Calculated properties

Calculations on NaSrHfBiO6 (space group F-43m) with AM05 yield a V/N of 13.9 Å3/atom.

With PBEsol, we obtain for BaLaTi2O5 (space group P4/mmm) a V/N of 13.2 Å3/atom.

Calculations on Ge5STe4 (space group Imm2) with MACE-MPA-0 (machine-learned potential) yield a V/N of 27.2 Å3/atom.

Calculations on MgBiF6 (space group R-3m) (at 8 GPa) with r2SCAN yield a V/N of 11.8 Å3/atom.

With optPBE-vdW, we obtain for Ca2Al3Ga5 (space group Amm2) (+1% biaxial strain in the (010) plane) a V/N of 21.4 Å3/atom.

With PET-OMat-S (machine-learned potential), we obtain for YSc4Ir5 (space group P4/mmm) (+1.6% biaxial strain in the (001) plane) a V/N of 17.7 Å3/atom.

With MACE-MPA-0 (machine-learned potential), we obtain for Y6FeSb2 (space group P-62m) a V/N of 27.0 Å3/atom. Experiment gives it a volume of 26.85 Å³/atom (diffraction).

With vdW-DF3-opt2, we obtain for Sc4SnGeSe2 (space group P2/m) a V/N of 21.4 Å3/atom.

Calculations on BaPd2Al5 (space group Immm) with PET-OMat-S (machine-learned potential) yield a V/N of 20.2 Å3/atom.

With optB88-vdW, we obtain for KLaTa2O6 (space group Fm-3m) a V/N of 13.2 Å3/atom.

With PBEsol, we obtain for MnPb4 (space group Fmmm) (+1% biaxial strain in the (001) plane) (remark: not the ground state) a V/N of 28.5 Å3/atom.

With r2SCAN, we obtain for NbAu6Zn (space group P4/mmm) a V/N of 17.4 Å3/atom.

With PBEsol, we obtain for Ca2AuO2Cl (space group R-3m) (-1% biaxial strain in the (0001) plane) a V/N of 18.3 Å3/atom.

With SevenNet-0 (machine-learned potential), we obtain for Mn3Ga (space group Pm-3m) a V/N of 12.5 Å3/atom.

Calculations on Hf6CoSe2 (space group P-62m) (+1.6% uniaxial strain along [1-100]) with PBEsol yield a V/N of 18.4 Å3/atom.

Calculations on BaFeSeO6 (space group P312) with PBEsol yield a V/N of 13.4 Å3/atom.

Calculations on Cs2HgS2 (space group C2/m) with PBEsol yield a V/N of 38.1 Å3/atom.

With HSE06, we obtain for RbYbSe2 (space group R-3m) (-1% biaxial strain in the (0001) plane) (remark: doubtful: two programs disagree under PBEsol) a V/N of 29.2 Å3/atom.

Calculations on Sc4O (space group Cmce) with TM yield a V/N of 19.2 Å3/atom.

Calculations on Na2CdSTe (space group P3m1) with B3PW91 yield a V/N of 27.0 Å3/atom.

With HSE06, we obtain for AuSn4Sb (space group R-3m) a V/N of 28.1 Å3/atom.

Calculations on PbBi4S7 (space group Cm) with r2SCAN+rVV10 yield a V/N of 26.1 Å3/atom.

With PBEsol, we obtain for MgHf3N4 (space group I4/mmm) (+0.75% uniaxial strain along [001]) a V/N of 11.1 Å3/atom.

Calculations on CH3Br (space group P2_1/c) with rVV10 yield a V/N of 13.3 Å3/atom.

With PET-OMAD-S (machine-learned potential), we obtain for AgZnGaS3 (space group Cm) (+1% biaxial strain in the (001) plane) a V/N of 20.6 Å3/atom.

Calculations on Hg3Zn3Se4Te2 (space group Cm) (-1.6% biaxial strain in the (100) plane) with PET-MAD-S 1.6+D3(BJ) (machine-learned potential) yield a V/N of 27.1 Å3/atom.

With r2SCAN, we obtain for ScNiGa (space group P-62m) (+3% uniaxial strain along [1-100]) a V/N of 15.6 Å3/atom.

Calculations on KAcCl4 (space group R-3m) with PBEsol yield a V/N of 30.7 Å3/atom.

Calculations on VTiSe3Te (space group Cm) with rev-vdW-DF2 yield a V/N of 22.1 Å3/atom.

With SG4, we obtain for K2BaIrO5 (space group Immm) (+0.5% biaxial strain in the (001) plane) a V/N of 15.8 Å3/atom.

Calculations on C2H3N (space group P21/c) (at 6 GPa) with vdW-DF2 yield a V/N of 8.1 Å3/atom. Experiment gives C2H3N (P21/c) at ambient pressure a volume of 9.72 Å³/atom (293 K, diffraction).

Calculations on SrWO3 (space group Pm-3m) with PBEsol yield a V/N of 12.5 Å3/atom.